First-principles data

B3LYP gives lead orthosilicate (P21/c, monoclinic) a clamped-ion dielectric permittivity ε(∞) of 4.04, a min ω_opt(Γ) of -25 1/cm and a highest optical phonon frequency for q → 0 including the nonanalytic term of 934 1/cm.

DFT-r2SCAN predicts that Rb3Sc(BO3)2 (Fd-3m) has a volume of 19 Å³ per atom.

Boltzmann equation in PET-MAD, on a structure that the potential relaxed and DFT didn't gives ZnGe3As2 (Cmc21) (temperature: 300) a mean phonon thermal conductivity κph at room temperature from the Peierls-Boltzmann equation with a learned interatomic potential of 14.50 W/m·K, a lattice thermal conductivity along the most conductive direction at room temperature from the Boltzmann transport equation with a machine-learned potential of 15.09 W/m·K, a LTC in the most thermally resistive direction at room temperature from the phonon Boltzmann equation with MLIP force constants of 14.01 W/m·K, a ratio of maximum to minimum directional lattice thermal conductivity at room temperature from the Boltzmann transport equation with a machine learning interatomic potential of 1.08, an average lattice thermal conductivity without isotope scattering at room temperature from the Boltzmann transport equation with a machine-learned interatomic potential of 15.13 W/m·K and an average phonon linewidth as a percentage of frequency at room temperature from a BTE calculation with a machine learning potential (MLP) of 0.75 %.

DFT-PBEsol predicts that ZrCoP (Pnma) has a bulk modulus B of 214 GPa.

r²SCAN+rVV10 gives In3Ga4AlSe12S8 (P2, monoclinic) a theoretical bandgap energy of 1.8 eV.

DFT-r2SCAN predicts that YTaNb2O6 (C2221, orthorhombic) has a mass density of 7.19 g/cm^3, a formation energy with respect to competing phases of 39 meV per atom and a cohesive energy of 7.18 eV per atom.

r²SCAN+rVV10 gives PtSnS4 (P2/m, monoclinic) a magnetic moment of 0.0 μ_B/atom.

r²SCAN+rVV10 predicts that molybdenum tetrasulfide (P2/m, monoclinic) has a volume of 22 Å³ per atom.

r²SCAN+U gives MgMnTi3O8 (Pmn21, orthorhombic) a volume of 12 Å³ per atom.

r²SCAN+rVV10 predicts that NaSc(SeO3)2 (P-3, trigonal) has a volume of 15 Å³ per atom. When NaSc(SeO3)2 (Pnma) is measured, the volume is 14.24 Å³/atom (298 K, diffraction).

DFT-r2SCAN predicts that lead fluorobromide (Pnma, orthorhombic) has a formation energy of -1.8 eV per atom.

DFT-r2SCAN gives Tl3InSb2Te2Se4 (P-3m1) a volume of 30 Å³ per atom.